Calculated properties

LaIrSi in P4/nmm was studied in r2SCAN+rVV10, where its volume equals 21.5 Å³ per atom. Experiment gives LaIrSi (P213) a volume of 21.47 Å³/atom (diffraction).
Within RPBE against the same mixture relaxed again, Li₄CoFeS₄ in P1 (compare: mixture) is found to have an energy in RPBE above the mixture of its competing phases of 110 meV per atom.
Within r2SCAN+rVV10, CoAlCrBSe₆ in P3 (remark: the magnetic order is undecided) is found to have a largest atomic moment of 3.01 μB, a magnetisation of 0.17 T, a size of the spin polarisation at Fermi level of 17 % and a lead of parallel spins over the best other order of 0.0 meV per magnetic atom.
Within DFT (r2SCAN), Lu2MgZrN4 in I4/mmm is found to have a magnetic moment of 0.00 μB per atom.